Within LDA, RhPtMnTa (I-4m2) is found to have a magnetic moment of 0.00 Bohr magnetons per atom.
GdSn3 (P4/mmm) (-1.5% uniaxial strain along [110]) was studied in r2SCAN, where its magnetic moment equals 0.00 Bohr magnetons per atom.
RhKCsF6 (P3m1) (under +3% shear between [0001] and [1-100]) was studied in HSE06, where its magnetic moment equals 0.11 Bohr magnetons per atom.
NiZrO3 (R-3) was studied in TM, where its magnetic moment equals 0.00 Bohr magnetons per atom.
PtRh5Fe2 (I4/mmm) (under biaxial strain of +3% in the (001) plane) was studied in r2SCAN, where its magnetic moment equals 1.06 Bohr magnetons per atom.
C20H16Br4FeS8Se8 (P-1) was studied in LDA, where its magnetic moment equals 0.08 Bohr magnetons per atom.
As measured, Co0.5Mn0.5B (alloy, Pnma) at ambient pressure has a saturation moment per atom of 0.4245 μB (VSM). CoMnB2 (Pmc2_1) (P = 6 GPa) was studied in PBEsol, where its magnetic moment equals 0.47 Bohr magnetons per atom.
Within LDA, MoPbF6 (P312) (ε_[0001] = -1.5%, uniaxial) is found to have a magnetic moment of 0.25 Bohr magnetons per atom.
AlCoCa2O6 (C2/m) was studied in LDA+SOC, where its magnetic moment equals 0.20 Bohr magnetons per atom.
Within r2SCAN, BiNiO3 (bismuth nickelate) (R3m) (lattice fixed to that of BiFeO3) is found to have a magnetic moment of 0.20 Bohr magnetons per atom.
V5Te8 (C2/m) was studied in PBEsol, where its magnetic moment equals 0.61 Bohr magnetons per atom.
TaCo5 (P-62m) (on the lattice of TaCu5) was studied in r2SCAN, where its magnetic moment equals 1.18 Bohr magnetons per atom.